Computed values

Compound & Space group & Case & Theory & Remark & Result & observed \\
\hline
hexagonal Tb$_3$CuSnS$_7$ & P6$_3$ & $\mathrm{Nd_{Tb}}$ & r²SCAN with HSE06 band edges & further charges may be stable & number of unpaired electrons outside 4f shells in charge state +1 1; number of unpaired electrons outside 4f shells in charge state 0 0.00 & - \\
monoclinic Mg$_2$ZnTe$_3$ (101) & Cc & Mg$_2$ZnTe$_3$-terminated, with Mg$_2$ZnTe$_3$ beneath, from the bulk band edges & hybrid DFT (HSE06) & - & E$_{vac}$ − E$_{CBM}$ 3.17 eV & - \\
double perovskite Sr$_2$NiMoO$_6$ & I4/m & - & r²SCAN+U & - & formation energy -2.50 eV/atom & formation enthalpy -2418 kJ/mol (powder, 298.15 K, drop solution calorimetry) \\
rhombohedral PdHfF$_6$ (0001) & R$\bar{3}$ & terminated by half a plane of Pd, with 3 F beneath & DFT (r2SCAN) & - & E$_{surf}$ 0.52 J/m2 & - \\
tetragonal Mo5Si3 & I4/mcm & (110) surface, ending in half a plane of Si over 2 Mo & DFT (r2SCAN) & - & mean tensile surface stress (τ$_{11}$ + τ$_{22}$)/2 3.4 N/m & - \\
monoclinic Sr$_3$Cu$_2$Ga$_4$ (100) & C2/m & terminated by half a plane of Sr, with Ga beneath & DFT (r2SCAN) & - & workfunction 2.70 eV & - \\
CaV0.75Mo0.25O3 & Pnma & random alloy & r²SCAN+U & - & average magnitude of the local Mo spin moment (atomic spheres) 0.75 μ_B; average magnitude of the local V spin moment (atomic spheres) 0.90 μ_B & - \\
cubic Ba$_6$ZrO$_8$ (111) & Fm$\bar{3}$m & terminated by half a plane of Ba, with O beneath & DFT (r2SCAN) & - & E$_{surf}$ 0.70 J/m2 & - \\
hexagonal Ca$_5$Ir$_3$O$_{12}$ & P$\bar{6}$2m & Nb in dilute solid solution & DFT (r2SCAN) & it replaces Ir & solution energy at the solubility limit 0.64 eV; volume change ΔV 1.3 Å³ per solute atom & - \\
orthorhombic InAsSe$_3$ & Cmc2$_1$ & $\mathrm{Mg_{In}}$, in the growth regime where the defect forms most readily & r²SCAN+rVV10 with HSE06 band edges & - & formation energy ΔE$_f$ with the Fermi level at the center of the bandgap 0.12 eV & - \\
CoPSe & Pbca & (001) surface, ending in Se over Co, from the bulk band edges & hybrid DFT (HSE06) & - & IP 5.54 eV & - \\
Cu2MgO4 & I41/a & Cu vacancy, in equilibrium with the phases into which the crystal would decompose & r²SCAN with HSE06 band edges & further charges may be stable & defect formation energy at the valence band maximum (q = -3) 9.69 eV & - \\